DFT results

Crystal & Symmetry & System & Theory & Result & measured \\
\hline
VAlO$_3$ & Pm-3m & - & PBEsol & net spin moment 0.40 μB per atom & - \\
KNbO3 & Amm2 & +1.5% shear strain between [001] and [010] & PET-MAD-S 1.6 (machine-learned potential) & E(ε) − E(0) 0.287 meV per atom; τ$_{shear}$ 0.399 GPa & - \\
CuSr$_2$O$_2$I$_2$ & I4/mmm & -2.4% strain along [110], no Poisson relaxation & LDA & E(ε) − E(0) 5.721 meV per atom; σ$_{uniaxial}$ (tensile > 0) -3.638 GPa & - \\
AlB2-type ZrB2 & P6/mmm & - & BLYP & enthalpy of formation -0.90 eV per atom & formation enthalpy -310 kJ/mol (298 K, vapour pressure) \\
Hf3ZrN4 & Imm2 & - & rVV10 & density of states N(E) averaged over approximately E$_F$ ± 0.2 eV 0.245 states/eV per atom & - \\
AlInSb$_2$ & P-4m2 & external pressure of 4 GPa & r2SCAN+D3(BJ) & cell volume per atom 29.5 Å³ per atom & - \\
Cd$_2$SeTe & P3m1 & - & PET-MAD-S 1.6 (machine-learned potential) & enthalpy of formation -0.65 eV per atom & - \\
wurtzite CdSe & P6$_3$mc & +2% strain applied along the [0001] axis & WC & calculated E$_g$ (direct) 0.446 eV & unstrained CdSe (P63mc): band gap 1.8 eV (0 K) \\